First-principles data

## monoclinic Cs2N2Br (C2/m)
HSE06 results
calculated smallest valence-to-conduction band separation at the same k-point: 1.54 eV

## monoclinic K2AcBiS4 (P2/m)
HSE06 results
calculated smallest valence-to-conduction band separation at the same k-point: 2.87 eV
bandgap calculated with spin–orbit coupling (SOC): 2.22 eV
calculated lowest direct energy gap with spin–orbit effects: 2.39 eV

## tetragonal La2Zr2O5Te2 (I4/mmm)
HSE06 results
calculated smallest valence-to-conduction band separation at the same k-point: 1.73 eV
bandgap calculated with spin–orbit coupling (SOC): 1.41 eV
calculated lowest direct energy gap with spin–orbit effects: 1.41 eV

## K2Li2ZrSe4 (C2/m)
HSE06 results
calculated smallest valence-to-conduction band separation at the same k-point: 1.67 eV
bandgap calculated with spin–orbit coupling (SOC): 1.59 eV

## orthorhombic KTlCuCl3 (Cmcm)
HSE06 results
calculated smallest valence-to-conduction band separation at the same k-point: 3.17 eV
bandgap calculated with spin–orbit coupling (SOC): 3.01 eV
calculated lowest direct energy gap with spin–orbit effects: 3.03 eV

## trigonal ordered Rb0.5K0.5AgPo (P-3m1)
HSE06 results
calculated smallest valence-to-conduction band separation at the same k-point: 0.45 eV
bandgap calculated with spin–orbit coupling (SOC): 0.00 eV

## Cu2NpRuO8 (Cmmm)
HSE06 results
calculated smallest valence-to-conduction band separation at the same k-point: 0.45 eV

## orthorhombic Ba3ThS7 (Imm2)
HSE06 results
calculated smallest valence-to-conduction band separation at the same k-point: 2.91 eV
bandgap calculated with spin–orbit coupling (SOC): 2.88 eV
calculated lowest direct energy gap with spin–orbit effects: 2.91 eV

## orthorhombic Cs2PbCl3F (Immm)
HSE06 results
calculated smallest valence-to-conduction band separation at the same k-point: 3.72 eV
bandgap calculated with spin–orbit coupling (SOC): 2.88 eV
calculated lowest direct energy gap with spin–orbit effects: 2.88 eV

## monoclinic C10H13ClN2O4S (C2/m)
HSE06 results
calculated smallest valence-to-conduction band separation at the same k-point: 4.10 eV
bandgap calculated with spin–orbit coupling (SOC): 4.10 eV

## LaAs3O9 (C2221)
HSE06 results
calculated smallest valence-to-conduction band separation at the same k-point: 5.23 eV
bandgap calculated with spin–orbit coupling (SOC): 5.23 eV

## costibite CoSbS (Pmn21)
HSE06 results
calculated smallest valence-to-conduction band separation at the same k-point: 1.13 eV
bandgap calculated with spin–orbit coupling (SOC): 0.57 eV
calculated lowest direct energy gap with spin–orbit effects: 1.14 eV
lab value: CoSbS (Pbca): band gap = 0.69 eV (polycrystal, Arrhenius slope of the intrinsic resistivity above 700 K); CoSbS (phase not stated): band gap = 0.69 eV (from high-temperature resistivity, resistivity Arrhenius fit)

## Mg7Si8O22(O2) (C2/m)
HSE06 results
calculated smallest valence-to-conduction band separation at the same k-point: 5.68 eV
bandgap calculated with spin–orbit coupling (SOC): 5.68 eV

## monoclinic Rb3U2Ge2O11 (P21/c)
HSE06 results
calculated smallest valence-to-conduction band separation at the same k-point: 3.14 eV

## monoclinic ordered Rb1.5Na0.5AuSb (Pm)
HSE06 results
calculated smallest valence-to-conduction band separation at the same k-point: 1.35 eV
bandgap calculated with spin–orbit coupling (SOC): 1.22 eV
calculated lowest direct energy gap with spin–orbit effects: 1.30 eV

## triclinic RbInBr6 (P1)
HSE06 results
calculated smallest valence-to-conduction band separation at the same k-point: 3.24 eV
bandgap calculated with spin–orbit coupling (SOC): 3.11 eV

## tetragonal CsCd2Zn2As3 (P4mm)
HSE06 results
calculated smallest valence-to-conduction band separation at the same k-point: 0.54 eV
bandgap calculated with spin–orbit coupling (SOC): 0.43 eV
calculated lowest direct energy gap with spin–orbit effects: 0.43 eV

## trigonal ordered Rb0.5K0.5Se0.5S0.5 (P3m1)
HSE06 results
calculated smallest valence-to-conduction band separation at the same k-point: 2.43 eV
bandgap calculated with spin–orbit coupling (SOC): 1.95 eV

## trigonal potassium sulfite (K2SO3) (P-3m1)
HSE06 results
calculated smallest valence-to-conduction band separation at the same k-point: 6.56 eV
bandgap calculated with spin–orbit coupling (SOC): 6.38 eV

## Bi6GeSe10 (R-3m)
HSE06 results
calculated smallest valence-to-conduction band separation at the same k-point: 0.84 eV
bandgap calculated with spin–orbit coupling (SOC): 0.18 eV
calculated lowest direct energy gap with spin–orbit effects: 0.18 eV

## triclinic C41H35FeNP2 (P1)
HSE06 results
calculated smallest valence-to-conduction band separation at the same k-point: 3.41 eV
bandgap calculated with spin–orbit coupling (SOC): 3.38 eV

## triclinic C17H15N3 (P-1)
HSE06 results
calculated smallest valence-to-conduction band separation at the same k-point: 2.93 eV
bandgap calculated with spin–orbit coupling (SOC): 2.88 eV

## hexagonal barium monoferrite (BaFe2O4) (P6322)
HSE06 results
calculated smallest valence-to-conduction band separation at the same k-point: 4.81 eV

## TaRhSn (F-43m)
HSE06 results
calculated smallest valence-to-conduction band separation at the same k-point: 2.09 eV
bandgap calculated with spin–orbit coupling (SOC): 1.45 eV
calculated lowest direct energy gap with spin–orbit effects: 1.79 eV

## rhombohedral Sc2GeAt2 (R-3m)
r2SCAN+rVV10 results
calculated smallest valence-to-conduction band separation at the same k-point: 0.92 eV
bandgap calculated with spin–orbit coupling (SOC): 0.00 eV

## orthorhombic MgScO(BO3) (Pmc21)
HSE06 results
calculated smallest valence-to-conduction band separation at the same k-point: 5.37 eV
bandgap calculated with spin–orbit coupling (SOC): 5.29 eV

## monoclinic CrSiF6·4H2O (P21/c)
HSE06 results
calculated smallest valence-to-conduction band separation at the same k-point: 4.57 eV

## ZnAs (Pbca)
HSE06 results
calculated smallest valence-to-conduction band separation at the same k-point: 1.39 eV
bandgap calculated with spin–orbit coupling (SOC): 0.89 eV
lab value: band gap = 0.9 eV (diffuse reflectance)

## cubic Am2Hf2O7 (Fd-3m)
HSE06 results
calculated smallest valence-to-conduction band separation at the same k-point: 2.97 eV

## orthorhombic CaLaCuSe3 (Pnma)
r2SCAN+rVV10 results
calculated smallest valence-to-conduction band separation at the same k-point: 1.17 eV

## triclinic C16H14N4O4 (P-1)
HSE06 results
calculated smallest valence-to-conduction band separation at the same k-point: 2.13 eV
bandgap calculated with spin–orbit coupling (SOC): 2.09 eV

## rhombohedral BaBi2O4 (R-3m)
HSE06 results
calculated smallest valence-to-conduction band separation at the same k-point: 3.58 eV
bandgap calculated with spin–orbit coupling (SOC): 3.01 eV
calculated lowest direct energy gap with spin–orbit effects: 3.42 eV